Computed values

Crystal & Symmetry & Functional & Volume [Å³ per atom] & expt. \\
\hline
As1 Ba1 Cu1 & P6_3/mmc & r²SCAN+rVV10 & 24.7 & - \\
layered Li2MnO3 & C2/m & r²SCAN+rVV10 & 8.1 & volume 8.32 Å³/atom (diffraction) \\
CaTa2O4 & Pmm2 & r2SCAN & 12.6 & - \\
ordered InAs0.5P0.5 & I-42d & r²SCAN+rVV10 & 26.8 & - \\
aragonite-type neodymium borate & - & r2SCAN & 11.7 & volume 11.73 Å³/atom (diffraction) \\
C1 Si2 V4 & Pbam & r2SCAN & 12.2 & - \\
Ga16 La8 O35 Te1 & Cm & r²SCANh & 13.9 & - \\
Br2 Nb1 & I4/m & optB86b-vdW & 29.0 & - \\
orthorhombic Fe2W3O12 & - & r²SCAN+U & 16.8 & - \\
Cl6 Mg3 S4 Se4 W4 & P1 & r²SCAN+rVV10 & 21.6 & - \\
perovskite barium zirconium trisulfide & - & r²SCAN+rVV10 & 24.9 & - \\
Be1 Ca1 Cd1 F4 O4 S1 & I-4m2 & r2SCAN & 12.1 & - \\